Calculated properties

* triclinic NbS₃: HSE06+D3 volume 18.0 Å³/atom
* As₂Te₃ [P6₃/mmc], NSP calculation: rev-vdW-DF2 volume 28.2 Å³/atom [experiment: As2Te3 (C2/m): volume 28.25 Å³/atom (diffraction)]
* Nb₃SnK₂O₈F [Cm]: r2SCAN density 5.17 g/cm³, energy above competing phases 113 meV/atom, cohesive energy 5.77 eV/atom, states at Fermi level 0.26 per eV per atom
* Ni₂CoFe [P4/mmm]: r2SCAN volume 10.8 Å³/atom
* WAu₄O₅ [I4], (201) slab: r²SCAN+U (remark: may be polar) surface energy 0.64 J/m2
* Sc₁₇CO₆N₁₀ [C2/m]: PBEsol volume 11.1 Å³/atom
* NbAlO₃ [Pmn2₁]: fully quasi-harmonic phonons in HSE06 (with r²SCAN's k-mesh correction) mean linear thermal expansion at 300 K in the full quasi-harmonic approximation by HSE06 2.7 10⁻⁶/K
* LiAlC [F-43m]: r2SCAN formation energy -0.20 eV/atom